First-principles data

With DFT-PBEsol, we obtain for trigonal CsKPdC₂ in #156 a cell volume per atom of 26.2 Å³/atom.
With GAM, we obtain for hexagonal HfZr₂ in #189 a cell volume per atom of 23.4 Å³/atom.
In the lab, InSb (F-43m) at ambient pressure shows a volume of 34.12 Å³/atom (diffraction). Calculations on InSb (at 1 GPa) with DFT (r2SCAN) yield a cell volume per atom of 34.5 Å³/atom.
Calculations on Ba2Ca2O2SeTe in P3m1 with DFT (r2SCAN) yield a cell volume per atom of 29.3 Å³/atom.
With r²SCAN+SOC, we obtain for trigonal HfTaGaC in #164 a cell volume per atom of 15.1 Å³/atom.
Calculations on rhombohedral Ga₄BAs₃Sb₂ in #160 with PET-OMat-S (machine-learned potential) yield a cell volume per atom of 24.2 Å³/atom.
With PET-OMAD-S (machine-learned potential), we obtain for rhombohedral InAlPAs in #160 (at 3 GPa) a cell volume per atom of 23.1 Å³/atom.
Calculations on orthorhombic Sr₃Zn₄ in #71 with DFT (r2SCAN) yield a cell volume per atom of 28.7 Å³/atom.
As measured, Mn (I-43m) at ambient pressure has a volume of 12.21 Å³/atom (298 K, diffraction). With DFT (r2SCAN), we obtain for rhombohedral Mn in #166 (at 5 GPa) a cell volume per atom of 10.3 Å³/atom.
In the lab, CaMoO4 (I41/a) shows a volume of 12.99 Å³/atom (298 K, diffraction). Calculations on scheelite-type CaMoO₄ in #88 with MACE-MPA-0 (machine-learned potential) yield a cell volume per atom of 13.8 Å³/atom.
Calculations on monoclinic Sc₂InGaN₄ in #10 with DFT (r2SCAN) yield a cell volume per atom of 11.3 Å³/atom.
With DFT-PBEsol, we obtain for cubic Ti₃AlC in #221 a cell volume per atom of 14.2 Å³/atom.
Calculations on tetragonal MgAlGaSnAs₄ in #82 (at 4 GPa) with HISS yield a cell volume per atom of 23.5 Å³/atom.
With DFT (r2SCAN), we obtain for Rb2BaPtO4 in I-4m2 a cell volume per atom of 18.6 Å³/atom.
With AM05, we obtain for tetragonal Sr₄Ti₃O₁₀ in #139 (ε_biax = -0.5% in the (001) plane) a cell volume per atom of 12.5 Å³/atom.
With r²SCAN0, we obtain for orthorhombic SiSn in #51 a cell volume per atom of 26.4 Å³/atom.
With WC, we obtain for Mg2CdSe2Te in Cmc21 (-3% uniaxial strain along [100]) a cell volume per atom of 29.0 Å³/atom.
With DFT (r2SCAN), we obtain for tetragonal Ba₂AuO₄ in #139 a cell volume per atom of 16.4 Å³/atom.
With r²SCAN+D3(BJ), we obtain for hexagonal WHfMo₂S₈ in #187 a cell volume per atom of 18.9 Å³/atom.
With PET-OMAD-S (machine-learned potential), we obtain for orthorhombic Au₂AgZn in #65 a cell volume per atom of 16.1 Å³/atom.
With HSE12, we obtain for AgAl2O3Cl in Cm a cell volume per atom of 14.8 Å³/atom.
Calculations on tetragonal InGaAsSb in #99 with HISS+SOC yield a cell volume per atom of 25.6 Å³/atom.
Calculations on rhombohedral SrBaNBr in #166 with PET-MAD-S 1.6+D3(BJ) (machine-learned potential) yield a cell volume per atom of 26.4 Å³/atom.
With vdW-DF-cx, we obtain for MgIr2Sn2 in P-3m1 a cell volume per atom of 18.8 Å³/atom.